DFT results

orthorhombic Ta₆V₂Pd in Immm, +1.5% uniaxial strain along [010] by HSE06 → calculated bandgap 0.00 eV
tetragonal Ba₂GeO₄ (barium orthogermanate) in I4/mmm by BEEF-vdW → formation energy from the elements -2.41 eV atom⁻¹
cubic Ba₂YNbO₆ (BYNO) in Fm3̄m by WC (remark: doubtful) → hole effective mass (harmonic mean over directions) 1.462 mₑ
tetragonal YbFCl in P4/nmm, at 12 GPa by SCAN → optical absorption threshold at 10 per micron 8.277 eV, R at 589 nm 9.200 %, RI at 589 nm 1.871, extinction coefficient k at 589 nm 0.000, RI at 193 nm 2.135, extinction coefficient k at 193 nm 0.003
tetragonal ordered GaAs₀.₄Sb₀.₆ in I4̄m2, +2.4% uniaxial strain along [110] by r²SCAN → V/N 26.6 A^3/atom
trigonal Ti₂SiMoC₄ in P3m1, -2% biaxial strain in the (0001) plane by r²SCAN → lattice strain perpendicular to the (0001) planes 1.562 %
W4Mo3 in I4/mmm by r²SCAN+rVV10 → calculated bandgap 0.00 eV
orthorhombic Ta₂AgCo₃Ni₂ in Cmmm by r²SCAN → V/N 12.6 A^3/atom
hexagonal FeCo₅Ge₃ in P6₃/mcm by PET-OMat-S (machine-learned potential) → V/N 11.8 A^3/atom
CaFeRhP2 in F222, F222 order by PET-OMat-S (machine-learned potential) → B0 70 GPa
VHfS4 in I-4, no spin by MS-B86bl → DOS near EF (about ±0.4 eV) 0.823 states/eV per atom
rhombohedral LaLuCu₂O₆ in R32, at 8 GPa by sX-LDA → calculated bandgap 0.00 eV
monoclinic C₅H₄Br₂OS₂ in C2/c by r²SCAN+D3(BJ) → hole effective mass (harmonic mean over directions) 1.137 mₑ
orthorhombic PbZrO₃ (PZO) in Amm2, +3% shear strain between [100] and [010] by HSE06 → mean nearest-neighbour distance 2.090 Å, distance from lead to the closest atom in its first coordination shell 2.331 Å, longest center-to-vertex distance in the Pb coordination polyhedron 2.668 Å
spinel cadmium indate, at 8 GPa by HSE06 → calculated minimum direct band gap 2.835 eV
cubic Ta₆NiPt in Pm3̄ by HSE06 → formation energy from the elements -0.28 eV atom⁻¹
C3H3BrN2O3 in P21/m by rVV10 → lowest zone-centre optic mode frequency (negative when imaginary) 38.77 1/cm
tetragonal Ta₅Au₃ in P4/mmm, on the lattice of Zr5Au3 by r²SCAN → DOS near EF (about ±0.2 eV) 1.254 states/eV per atom
tetragonal Co₄NiAl₅ in P4/mmm by r²SCAN+rVV10 → calculated bandgap 0.00 eV
trigonal RuW₃C₂N₂ in P3m1 by LDA (remark: doubtful: it includes the strain energy of another functional's geometry) → formation energy from the elements -0.17 eV atom⁻¹
Mg6FeS6O2 in I4/mmm by HSE06 → calculated bandgap 0.95 eV
K2SnH5F in I4mm by HSE06 → optical absorption threshold at 10 per micron 5.545 eV, R at 589 nm 6.849 %, RI at 589 nm 1.709, extinction coefficient k at 589 nm 0.000, RI at 193 nm 2.267, extinction coefficient k at 193 nm 0.504
AlMo2Mn in F-43m by r²SCAN (remark: not the ground state; doubtful) → V/N 15.0 A^3/atom
cubic MoFe₄Au in F4̄3m, +2% biaxial strain in the (001) plane by r²SCAN+SOC (remark: doubtful) → max. abs. orbital moment on a single atom 0.029 μB
monoclinic aluminium niobate in C2/m, +3% shear strain between [100] and [010] by DD-RSH-CAM → calculated minimum direct band gap 7.082 eV
trigonal Au₂In₂Sb in P3̄m1 by rMS-RPBEl → calculated bandgap 0.00 eV
MnIrCuZn in F-43m by v2-sregTM (remark: not the ground state) → net spin moment 0.97 Bohr magnetons per atom
rhombohedral RbTaBr₆ in R3̄m by HSE06 (remark: doubtful: two programs disagree under PBEsol) → hole effective mass (harmonic mean over directions) 1.772 mₑ
trigonal Zn₃Se₂Te in P31m by GLLB-SC → average electron effective mass 0.12 mₑ
ilmenite nickel(II) titanate in R3̄ by HSE06 → calculated minimum direct band gap 4.415 eV, highest spin moment of any atom 1.724 μB [experiment: ordered moment 2.25 μB (powder, for Ni, neutron diffraction)]
monoclinic Sc₅In₃ in C2/m by PBEsol → DOS near EF (about ±0.4 eV) 1.119 states/eV per atom, ΔE (vs. P4/mmm phase) -12.20 meV/atom
Cs2NaBiBr6 in Fm-3m by DD-RSH-CAM → calculated minimum direct band gap 5.189 eV